Calculated properties

compound  symmetry  system  experiment  method  remark  electrical resistivity at 300 K [micro-ohm cm]
Mo2Ga  I4/mmm  -  -  r²SCAN  -  58.6
Nb6CN2  P312  -  -  r²SCAN  -  24.2
Nb3W2Mo  Amm2  -  -  r²SCAN  -  5.9
CaRu2Ga3  P6/mmm  -  -  r²SCAN  -  47.5
BaAlAu2Zn  I-4m2  -  -  PBEsol  -  27.9
NbSiAs  P4/nmm  -  resistivity = 410 μΩ cm (300 K)  PBEsol  doubtful  39.3
YPdAl5  P4/mmm  -  -  PBEsol  -  12.3
Ni6Ge2Si  P-6  -  -  PBEsol  -  14.3
ordered Pd2Ge0.5Si0.5  P4mm  lattice fixed to that of Ni4GeSi  -  r²SCAN  -  11.8
AuAg3In2  Pm  -  -  r²SCAN  -  12.2
ZrIr2In  I4/mmm  -  -  r²SCAN  -  8.9
Sc3LiIn3Si2  P-62m  lattice fixed to that of Sc3CuIn3Si2  -  PBEsol  -  34.1